## RuIrW2O10 in Cm, #8
GGA-PBE results
volume: 13.3 Å³ per atom

## lead telluride (PbTe) in P6_3/mmc, #194, (010)-oriented surface, 7.7 Å thin film
r²SCAN results
ionization potential: 4.98 eV
experimental value: PbTe (Fm-3m): ionisation energy = 5 eV (photoemission threshold)

## MnP-type nickel monosilicide(001) slab, 8.3 Å thin film
GGA-PBEsol results
density of states within about 0.2 eV of the Fermi level: 0.470 states/eV per atom

## MgCd2ZnS4 in P3m1, #156, Fe_Zn defect, on 1 of 4 sublattice sites
GGA-PBEsol results
remark: doubtful
net spin moment of the cell: 3.997 μB

## ordered In0.8Ga0.2Sb in Cm, #8, Pb_In defect (site 3 of 4), on 1 of 12 sublattice sites
GGA-PBEsol results
remark: doubtful
density of states within about 0.4 eV of the Fermi level: 0.123 states/eV per atom

## 2H-Si0.5Ge0.5, As_Ge defect, dopant: As, 12.5%
r²SCAN results
lattice constant a: 3.922 Å
lattice constant c: 6.402 Å
mean distance from the doped site to its 4 nearest neighbours: 2.444 Å
change in volume per atom: 0.184 %

## hcp technetium(10-10) slab, 9.4 Å thin film
PET-OMat-S (machine-learned potential) results
surface energy: 2.53 J/m²

## ordered GeS0.5Se0.5, 2D form
GGA-PBE results
electron affinity: 3.27 eV

## magnesium titanate (MgTiO3), film with its surfaces parallel to the (0001) planes, ≈9 Å thick, Mg → Ge substitution at the outermost Mg sites
HSE03 results
ionization potential: 6.69 eV

## STO (SrTiO3) in P4mm, #99, Fe_Ti defect, 12.5% Fe-doped, under -0.8% (001) epitaxial strain
r²SCAN results
net spin moment of the cell: 4 μB
largest spin moment on one atom: 3.104 μB

## YH3O3 in P6_3/m, #176
DFT-LDA results
density: 4.131 g/cm³
mean distance to the nearest neighbour: 1.180 Å
lattice constant a: 6.133 Å
lattice constant c: 3.454 Å
mean distance from Y to its 9 nearest neighbours: 2.376 Å
experimental value: density = 3.9 g/cm³, a = 6.24, c = 3.53 Å (Y(OH)3 type)

## zincblende aluminum phosphide(110) slab, 15.5 Å thin film
HSE06@PBE results
calculated band gap: 1.93 eV
experimental value: bulk AlP (F-43m): band gap = 2.43 eV

## LaLu5Sc2O12 in Cm
r²SCAN results
remark: doubtful
hole mass (harmonic mean over directions): 2.355 m_e

## Na5C3N6 in Im-3m, neutral Na vacancy (site 2 of 2), 28-atom cell
GGA-PBE results
remark: doubtful: the average over energy may be far from the value at the Fermi level itself, and can even change the other way
density of states within about 0.4 eV of the Fermi level: 0.507 states/eV per atom

## HfZrO4 in I-4m2, (100) surface, 8.0 Å film
HSE06@PBE results
ionization potential: 7.95 eV

## manganese aluminum germanide (MnAlGe), film with its surfaces parallel to the (001) planes, ≈12 Å thick, Al → In substitution at the outermost Al sites
GGA-PBEsol results
density of states within about 0.2 eV of the Fermi level: 0.466 states/eV per atom
spin polarisation near the Fermi level: -18.10 %
largest spin moment on one atom: 1.780 μB

## silicon carbide (SiC) in P-6m2, #187, 2D form, layer count 3
HSE results
electron affinity: 2.52 eV
experimental value: SiC (phase not stated): electron affinity = 4 eV

## BaCaTi2O6 in P4/mmm, #123
r²SCAN results
volume: 12.1 Å³ per atom

## ordered CdS0.5Se0.5(11-20) slab in P3m1, #156, 6.3 Å thin film
HSE06@PBE results
calculated band gap: 2.74 eV

## rhombohedral tungsten disulfide, 2D form, layer count 2
PBE+D3(BJ) results
remark: doubtful
ionization potential: 5.26 eV
experimental value: WS2 (R3m): ionisation energy = 5.74 eV (film, 1 layer)

## Li15Si4 in I-43d, neutral Li vacancy (13-fold site), 38-atom cell
GGA-PBEsol results
mean outward shift of the defect site's first shell of neighbours: -0.050 Å
largest shift of a host atom: 0.405 Å

## magnesium oxide (MgO), film with its surfaces parallel to the (10-10) planes, slab thickness of about 14 Å
GGA-PBEsol results
lattice constant a: 3.301 Å
lattice constant b: 5.014 Å
mean distance to the nearest neighbour: 1.942 Å
height between the outermost atoms: 12.26 Å

## Sr2HfRuO6 in I4/m, #87, Cl_O defect (6-fold site), dopant: Cl, 16.7%
GGA-PBE results
lattice constant a: 5.696 Å
lattice constant c: 9.588 Å
mean distance from the doped site to its 2 nearest neighbours: 2.668 Å
change in volume per atom: 18.34 %

## zircon dysprosium vanadate
LDA (VWN) results
net magnetic moment: 0.83 μB per atom